compound	symmetry	case	method	remark	result	observed
tetragonal WFe₂Al	I4/mmm, #139	-	GGA-PBE	-	longitudinal sound speed in the polycrystalline material 5.938 km/s; speed of sound (shear waves, polycrystal) 3.304 km/s; Debye temperature Θ_D from the average sound velocity 470.2 K	-
DyNi4C	P6/mmm	-	GGA-PBE	-	length of lattice vector a 4.996 Å; lattice parameter c 6.758 Å	-
hexagonal B₂NP	P6̄m2, #187	-	GW (G₀W₀@PBE)	-	theoretical smallest direct gap 0.895 eV	-
wurtzite SiGe	P6₃mc, #186	-	r²SCAN	-	theoretical bandgap energy 0.67 eV	Si0.5Ge0.5 (alloy, amorphous): optical gap = 1.45 eV (film, hydrogenated a-Si,Ge:H, about 50 at.% Ge, glow discharge, Tauc plot)
tetragonal Pb₂ZrHfO₆	P4mm, #99	-	PBEsol+U	-	electron effective mass m* 0.33 m_e	-
V6AlSiC4	P-6m2	-	DFT-LDA	-	theoretical bandgap energy 0.00 eV	-
cubic ZrBr₂	Fm3̄m, #225	-	GGA-PBEsol	-	V/N 23.9 Å^3/atom	-
monoclinic In₅Al₃P₄As₄	Cm, #8	-	HSE	-	theoretical smallest direct gap 1.513 eV	-
tetragonal GeSi₃	P4̄m2, #115	+3% biaxial (100) strain at constant perpendicular cell length	GGA-PBEsol	without LO-TO splitting	top zone-centre optical mode 461 cm^-1	Si0.75Ge0.25 (diamond-type random alloy, Fd-3m): highest zone-centre phonon = 502 cm⁻¹ (film, 300 K, Raman scattering)
SnSb₂Te₄	-	two-dimensional crystal, ε_biax = +1.5% in plane	r²SCAN	-	mean nearest-neighbour distance 3.082 Å; vertical distance between the top and bottom atoms 10.94 Å; min. Sb–1NN distance 3.021 Å; longest Sb–neighbour distance in the first coordination sphere 3.217 Å	-
monoclinic CSi₃O₈	C2, #5	-	MACE-MPA-0+D3(BJ) (machine-learned potential)	-	enthalpy of formation -2.46 eV per atom	-
monoclinic NaMnF₄	P2₁/c, #14	biaxial ε_∥ = +2%, (001) plane	GGA-PBE	-	length of lattice vector a 5.938 Å; lattice constant b 5.098 Å; lattice parameter c 5.824 Å; mass per unit volume 3.066 g/cm^3; mean nearest-neighbour distance 1.942 Å; min. Mn–1NN distance 1.851 Å	NaMnF4 (P21/c): a = 5.736, b = 4.892, c = 5.748 Å (single crystal, single-crystal X-ray diffraction, on the paper's own axes)
rhombohedral GaAl₄PAs₄	R3m, #160	biaxial ε_∥ = -1%, (0001) plane	r²SCAN	without LO-TO splitting	top zone-centre optical mode 446 cm^-1	-
HfZrSe2Te2	-	sheet, -2% uniaxial strain along a shortest lattice vector	GGA-PBE	-	work function φ 4.97 eV	-
cubic K₂AuYCl₆	Fm3̄m, #225	-	GGA-PBEsol	-	electron effective mass m* 0.37 m_e	-
orthorhombic MgZn₃O₄	Pmm2, #25	-	HSE	-	theoretical bandgap energy 2.83 eV	MgZn3O4 (alloy, P63mc): band gap = 3.83 eV (film, optical absorption)